DFT results

Compound; Symmetry; System; Theory; Remark; Result; measured
orthorhombic W4Ru2CoCu; No. 38; -; DFT (r2SCAN); -; average volume per atom 14 A^3/atom; -
face-centered cubic Ar; -; pressurized to 2 GPa; rMGGAC; -; theoretical minimum direct energy gap 10.72 eV; Ar (fcc, Fm-3m) at ambient pressure: band gap 14.2 eV
monoclinic Au4Ag2In3; No. 12; -; DFT (PBEsol); -; lowest zone-center optical phonon frequency (negative if imaginary) 33.02 cm^-1; -
tetragonal Ta5Sn3; No. 140; -; PET-MAD-S 1.6 (machine-learned potential); -; compression modulus 162 GPa; -
trigonal Cu2GaAlO4; No. 164; +0.8% equibiaxial strain in (0001); DFT (PBEsol); doubtful: two programs disagree under PBEsol; harmonic average of the effective mass of holes over crystal directions 3.900 m_e; -
tetragonal La2Rh4CoBi3; No. 115; -; DFT (r2SCAN); -; "density of states within about 0.2 eV of the Fermi energy 0.605 states/eV per atom; VRH shear modulus G 26.75 GPa; modulus of elasticity (Hill average) 74.29 GPa; elastic constant C11 153.2 GPa; elastic constant C12 64.55 GPa; elastic constant C13 107.3 GPa"; -
rhombohedral IrInF6; No. 166; -; DFT (r2SCAN); -; "elastic constant C11 9.56 GPa; elastic constant C12 3.56 GPa; elastic constant C13 11.42 GPa; elastic constant C33 192.2 GPa; elastic constant C44 4.76 GPa"; -
monoclinic HfZrTiN3; No. 10; -; WC; -; density of states within about 0.4 eV of the Fermi energy 0.352 states/eV per atom; -
tetragonal FePt8; No. 139; -; SevenNet-l3i5 (machine-learned potential); -; lowest zone-center optical phonon frequency (negative if imaginary) 61.12 cm^-1; -
ZnO2; P42/mnm; -; TPSS; doubtful: it includes the strain energy of another functional's geometry; ΔE relative to Pa-3 530.2 meV atom⁻¹; -
monoclinic Ag2ZnSiSSe3; No. 8; -; DFT (PBEsol); without LO-TO splitting; highest-frequency Γ mode without LO–TO splitting 457 cm^-1; -
monoclinic Cu2Al2GeO6; No. 12; -; SevenNet-l3i5 (machine-learned potential); without LO-TO splitting; highest-frequency Γ mode without LO–TO splitting 714 cm^-1; -
hexagonal EuF3; No. 176; -; DFT (PBEsol); -; average volume per atom 14 A^3/atom; EuF3 (Pnma): volume 12.74 Å³/atom (diffraction)
MgTi2O4; Cmcm; -; revTPSS; -; density of states within about 0.4 eV of the Fermi energy 0.420 states/eV per atom; -
tetragonal YTiGe; No. 129; -; DFT-LDA; -; theoretical bandgap 0.0 eV; -
Zr6SnBi2; P-62m; -; HISS; -; density of states within about 0.2 eV of the Fermi energy 0.250 states/eV per atom; -